DFT (r2SCAN) gives InV6Se8 (space group P-3) an enthalpy of formation of -0.95 eV/atom.

r2SCAN+U+rVV10 gives Cu5O4(O2) (space group P-1) an enthalpy of formation of -0.64 eV/atom.

DFT (r2SCAN) predicts that Ba3SiO4(O2) (space group C2/c) has an enthalpy of formation of -2.84 eV/atom.

DFT (r2SCAN) gives Be3Ga2Hf3O12 (space group Ia-3d) an enthalpy of formation of -3.07 eV/atom.

hybrid DFT (HSE06) predicts that Y3IrO6 (space group R-3) has an enthalpy of formation of -2.94 eV/atom.

DFT (r2SCAN) gives VPt8 (space group I4/mmm) an enthalpy of formation of -0.29 eV/atom.

DFT (r2SCAN) gives Al2SiC (space group R-3m) an enthalpy of formation of 0.04 eV/atom.

DFT (r2SCAN) predicts that Ag2HgGeSe2S2 (space group Pc) has an enthalpy of formation of -0.27 eV/atom.

r2SCAN+rVV10 predicts that MgCoSc2SbI4 (space group P3m1) has an enthalpy of formation of -1.09 eV/atom.

DFT (r2SCAN) gives TiSi2 (space group I4_1/amd) an enthalpy of formation of -0.55 eV/atom. Experiment gives TiSi2 (Fddd) a formation enthalpy of -160 kJ/mol (mass spectrometry).

DFT (r2SCAN) gives Sc8Zr28AuC32SCl6 (space group P3m1) an enthalpy of formation of -1.14 eV/atom.

hybrid DFT (HSE06) gives AuGaTe2 (space group Pmc2_1) an enthalpy of formation of -0.31 eV/atom.

DFT (r2SCAN) predicts that V3W13SnAs (space group Amm2) has an enthalpy of formation of -0.04 eV/atom.

r2SCAN+rVV10 predicts that Mg3W4Se4S4Cl6 (space group P-3) has an enthalpy of formation of -1.38 eV/atom.

DFT (r2SCAN) gives double perovskite Ba2CaTeO6 an enthalpy of formation of -2.63 eV/atom.

DFT (r2SCAN) predicts that Mg4Mn4Fe3H22 (space group P-43m) has an enthalpy of formation of -0.12 eV/atom.

DFT (r2SCAN) gives Heusler Ru2MnGe an enthalpy of formation of -0.35 eV/atom.

DFT (r2SCAN) gives TaWC2 (space group P63/mmc) an enthalpy of formation of -0.20 eV/atom.

r2SCAN+rVV10 gives La8SiTe7 (space group Fm-3m) an enthalpy of formation of -1.75 eV/atom.

DFT (PBEsol) gives Ti3BO (space group Pmn2_1) an enthalpy of formation of -1.49 eV/atom.

DFT (r2SCAN) predicts that Ta2W2As (space group P4/nmm) has an enthalpy of formation of -0.24 eV/atom.

DFT (r2SCAN) predicts that La2TiN3 (space group Immm) has an enthalpy of formation of -1.55 eV/atom.

r2SCAN+rVV10 predicts that KNa5Ba3O6 (space group P2_1/m) has an enthalpy of formation of -1.92 eV/atom.

DFT (PBEsol) gives Ti2CdN (space group P-3m1) an enthalpy of formation of -1.10 eV/atom.